With DFT (PBEsol), we obtain for Ta5Cr2 (space group R-3m) (+0.75% biaxial strain parallel to (0001)) a cell volume per atom of 16.0 Å³/atom.
Calculations on BaPbSn2O6 (space group Pmm2) with DFT (PBEsol) yield a cell volume per atom of 13.9 Å³/atom.
With r2SCAN+D3(BJ), we obtain for TiSn4 (space group Cmmm) a cell volume per atom of 24.9 Å³/atom.
Calculations on ScO2 (space group C2/m) (-2.4% biaxial strain parallel to (001)) with HSE12 yield a cell volume per atom of 10.2 Å³/atom.
Calculations on Ru2RhNi2Al5 (space group R-3m) with DFT (r2SCAN) yield a cell volume per atom of 12.7 Å³/atom.
With EAM (force field), we obtain for W2Mo5Co (space group Pmmm) a cell volume per atom of 15.4 Å³/atom.
Calculations on antifluorite Mg2Ge (space group Fm-3m) (+1% uniaxial strain along [001]) with DFT (PBEsol) yield a cell volume per atom of 21.6 Å³/atom.
Calculations on Sr5Bi2OSe (space group P4/mmm) with DFT (r2SCAN) yield a cell volume per atom of 32.2 Å³/atom.
Calculations on HfSi5N8 (space group I-4) (+3% biaxial strain parallel to (001)) with SCAN+rVV10 yield a cell volume per atom of 10.5 Å³/atom.
With MACE-MPA-0 (machine-learned potential), we obtain for Tl4MnSnF12 (space group R-3m) a cell volume per atom of 19.8 Å³/atom.
With BEEF-vdW, we obtain for La6Co2Pd (space group P-31c) a cell volume per atom of 32.3 Å³/atom.
With PET-OMAD-S (machine-learned potential), we obtain for H2CdF4 (space group C2/m) (at 5 GPa) a cell volume per atom of 9.6 Å³/atom.
With rev-vdW-DF2, we obtain for Ge2SiC (space group R-3m) (at 1.5 GPa) a cell volume per atom of 17.9 Å³/atom.
Experiment gives La2WO6 (Pmn21) a volume of 15.04 Å³/atom (298 K, diffraction). With optB88-vdW, we obtain for La2WO6 (space group Pmn21) a cell volume per atom of 15.2 Å³/atom.
Calculations on W3In (space group P4/mmm) with HISS yield a cell volume per atom of 16.9 Å³/atom.
Calculations on Ag3AsS3Te (space group R3m) with DFT (PBEsol) yield a cell volume per atom of 32.1 Å³/atom.
Experimentally, CuS2C2O6F6 (P-1) has a volume of 13.02 Å³/atom (diffraction). With SevenNet-0+D3(BJ) (machine-learned potential), we obtain for CuS2C2O6F6 (space group P-1) a cell volume per atom of 12.7 Å³/atom.
Calculations on Hf4Co2NiPd (space group Pmm2) with DFT (PBEsol) yield a cell volume per atom of 16.0 Å³/atom.
With DFT (r2SCAN), we obtain for WCr10 (space group C2/m) (-0.5% biaxial strain parallel to (010)) a cell volume per atom of 11.7 Å³/atom.
Calculations on C8H32N4O16P4 (space group I-4) (at 4 GPa) with rVV10 yield a cell volume per atom of 7.7 Å³/atom.
Calculations on Ga4Al3PAs6 (space group R3m) with SevenNet-0 (machine-learned potential) yield a cell volume per atom of 23.2 Å³/atom.
Calculations on Bi2O2S (space group Pnnm) (+1% biaxial strain parallel to (100)) with DFT (r2SCAN) yield a cell volume per atom of 18.3 Å³/atom.
With SevenNet-0 (machine-learned potential), we obtain for CoPd5 (space group P-6m2) (+1.6% biaxial strain parallel to (0001)) a cell volume per atom of 15.2 Å³/atom.
With DFT (PBEsol), we obtain for Zr2ScNi3 (space group Immm) a cell volume per atom of 15.9 Å³/atom.